Calculated properties

HfTiO4 in P4/mmm by DFT-PBE -> energy of formation -3.04 eV per atom [measured: HfTiO4 (orthorhombic alpha-PbO2 type, disordered, Pbcn): formation enthalpy = -2034 kJ/mol (powder, 298 K, oxide-melt solution calorimetry with tabulated oxide enthalpies)]